formula & space group & system & experiment & functional & remark & result \\
\hline
MgSn2GeO4 & Pm, #6 & - & - & optB88-vdW & - & hole mass (harmonic mean over directions) 1.185 m_e \\
Ni2In3 (10-10) surface & P-3m1, #164 & 11.3-Å-thick slab & - & DFT-LDA & - & surface energy 1.74 J/m² \\
In5As2Sb3 & I-4m2 & (100) surface, 9.2 Å film & - & DFT (PBE) & - & mean distance to the nearest neighbour 2.749 Å; distance between the film's outermost nuclei 7.896 Å; shortest distance between two atoms 2.650 Å \\
ordered Ga0.5In0.5As0.5Sb0.5 & Pmm2, #25 & neutral vacant gallium site (Va(Ga)), relative to the pure elements, supercell of 32 atoms & - & PET-OMAD-S (machine-learned potential) & - & defect formation energy 2.00 eV \\
SiC & P63/mmc & neutral H interstitial, 48-atom cell, C-rich & - & MACE-MPA-0 (machine-learned potential) & - & defect formation energy 1.34 eV \\
HgTe & F-43m & (110) surface, 11.5 Å film & HgTe (F-43m): ionisation energy = 5.5 eV (photoelectric threshold) & HSEsol & - & ionization potential 5.30 eV \\
GaAl3B2As6 & Cm & - & - & PET-OMat-S (machine-learned potential) & - & energy of formation -0.15 eV per atom \\
orthorhombic Ni2Ge (010) surface & - & 7.6-Å-thick slab & - & DFT (PBEsol) & - & work function 4.89 eV \\
ordered KSn0.75Si2.25P3 & Pm, #6 & - & - & PET-OMAD-S (machine-learned potential) & - & bulk modulus 17 GPa \\
GeS & - & 2D sheet & - & DFT (PBEsol) & doubtful: it relaxed to a cell whose proportions differ from the given one's by over 8% & electron affinity 3.34 eV \\
GaSBr & Pmmn, #59 & 2D sheet, 1-layer-thick film & - & rev-vdW-DF2 & - & calculated smallest direct gap 1.519 eV \\
MnFeGe2 & P21 & (001) surface, 14.1 Å film & - & DFT (PBE) & - & surface energy 1.42 J/m² \\
ScAlN2 & P-4m2 & - & - & MACE-MPA-0 (machine-learned potential) & - & highest zone-centre vibration of the computed cell 629.8 cm⁻¹; energy of mixing from AlN and ScN in the F-43m structure 115.9 meV/atom \\
orthorhombic CrI2 & - & 2D sheet, layer count 2 & - & r2SCAN+rVV10 & - & ionization potential 4.82 eV \\
As2Se3 & C2/m, #12 & 2D sheet, layer count 2 & - & DFT-LDA & - & electron affinity 4.72 eV \\
ordered Cd0.5Zn0.5O & P3m1, #156 & - & - & B3LYP & - & calculated widest gap near the Fermi level 1.801 eV; calculated gap between filled and empty levels 1.801 eV \\
Nb2WRuN3 (100) surface & Imm2, #44 & 6.3-Å-thick slab & - & DFT (PBEsol) & - & density of states within about 0.2 eV of the Fermi level 0.670 states/eV per atom \\
CoPI & Pca2_1, #29 & 2D sheet, layer count 2 & - & rev-vdW-DF2 & doubtful: the cells may differ in a second way, such as a distortion that only some of them made, so their differences needn't come from the stated change & mean distance to the nearest neighbour 2.243 Å; mean spacing of the layers 8.460 Å \\
ordered Ta0.5Nb0.5As0.5P0.5 & Cm, #8 & - & - & r2SCANh & - & calculated band gap 0.00 eV \\
Ta2O5 (010) surface & Cmmm, #65 & 6.5-Å-thick slab & - & DFT (PBE) & - & ionization potential 5.32 eV \\
orthorhombic MgGeN2 & - & - & MgGeN2 (Pna21): band gap = 4.28 eV (film, optical transmittance) & AM05 & - & calculated band gap 2.83 eV \\
AuPS4 (100) surface & I-4, #82 & 6.6-Å-thick slab & - & r2SCAN meta-GGA & - & ionization potential 6.47 eV \\
cubic Co3O4 & - & aluminum atom occupying a cobalt lattice site (Al(Co)) (4-fold site), 1 in every 12 substituted & - & DFT (PBE) & doubtful: the moment doesn't fit the electron count, so bands are partly filled on this k-mesh & net spin moment of the cell 2.128 μB; largest spin moment on one atom 2.229 μB \\
Mg2SnZn3S3Se3 & P31m, #157 & antimony atom occupying a selenium lattice site (Sb(Se)), 1 in every 9 substituted & - & HSE06 hybrid DFT & - & largest spin moment on one atom 0.189 μB \\